## ordered Rb0.5Na0.5ZnP (P4mm, no. 99)
r2SCAN meta-GGA results
remark: doubtful: two programs disagree under PBEsol
⟨ε∞⟩: 7.480
orientationally averaged refractive index in the long-wavelength limit: 2.735

## corundum-type indium sesquioxide
DFT (PBEsol) results
remark: doubtful
⟨ε∞⟩: 5.152
orientationally averaged refractive index in the long-wavelength limit: 2.270
experimental value: In2O3 (Ia-3): electronic permittivity = 3.95, refractive index = 2.0778 (at 643.8 nm, minimum-deviation prism)

## Rb1 Sc1 Se2 (R-3m, no. 166)
r2SCAN meta-GGA results
⟨ε∞⟩: 5.732
orientationally averaged refractive index in the long-wavelength limit: 2.394

## Ca3N2 (calcium nitride) (P63/mmc, no. 194)
AK13 results
⟨ε∞⟩: 5.039
orientationally averaged refractive index in the long-wavelength limit: 2.245

## ordered CsK0.5Rb0.5AgP (Pm, no. 6)
DFT (PBEsol) results
remark: doubtful
⟨ε∞⟩: 6.949
orientationally averaged refractive index in the long-wavelength limit: 2.636

## ordered KTa0.5Nb0.5O3 (Imm2, no. 44)
r2SCAN+D3(BJ) results
⟨ε∞⟩: 5.003
orientationally averaged refractive index in the long-wavelength limit: 2.237
experimental value: KTa0.5Nb0.5O3 (alloy): refractive index = 2.275 (film, at 488 nm)

## NaH3N3C3O3Cl (R3m, no. 160), (0001) in-plane biaxial strain of -0.75%
HLE16 results
⟨ε∞⟩: 2.093
orientationally averaged refractive index in the long-wavelength limit: 1.447
signed birefringence (nε − nω): -0.239

## ordered GaP0.75As0.25 (P3m1, no. 156), (11-20) in-plane biaxial strain of -1%
r2SCAN+D4 results
remark: doubtful
⟨ε∞⟩: 9.510
orientationally averaged refractive index in the long-wavelength limit: 3.084